formula	space group	system	observed	theory	result
PbNdO	P4/nmm	(101) surface	-	r2SCAN+rVV10	WF 3.5 eV
LaCuOS (lanthanum copper oxysulfide)	P4/nmm	-	-	r2SCAN	G 44 GPa; Young modulus 115 GPa
ZrP2	Pnma	(210) surface	-	r2SCAN	surface formation energy 1.1 J m-2
Cu3SbSe4	I-42m	-	volume 22.59 Å³/atom (diffraction)	the RPA on the volume (on r2SCAN's orbitals)	RPA atomic volume 22.43 Å³/atom
Li3Al(BO3)2	P-1	-	-	HSE06	theoretical bandgap 6.9 eV
LiAlSe2 (lithium aluminum selenide)	I-42d	-	-	r2SCAN	total magnetic moment per atom 0.0 μB/atom
(331) Li2PtAl surface	F-43m	-	-	r2SCAN	surface formation energy 1.1 J m-2
CoAl3O6	R3	-	-	HSE06	E_form -2.7 eV/atom
cristobalite-type boron phosphate	-	-	-	r2SCAN+rVV10	E_form -2.5 eV/atom
Fe5Ga3Ge2	Cmcm	(001) surface	-	r2SCAN	surface formation energy 1.5 J m-2
BaMn2Fe4O11	Cc	-	-	r2SCAN+U	bulk modulus B0 167 GPa
SrCuF4	I4/mcm	-	-	HSE06	theoretical bandgap 5.6 eV
AgAlSeS	Cc	-	-	r2SCAN	bulk modulus B0 63 GPa
Hf4CN3	R-3m	-	-	r2SCAN	G 180 GPa; Young modulus 443 GPa
PbSnO4	I-4m2	-	-	r2SCAN	E_form -1.3 eV/atom
Y3Ni2Si2	Immm	-	-	r2SCAN	total magnetic moment per atom 0.0 μB/atom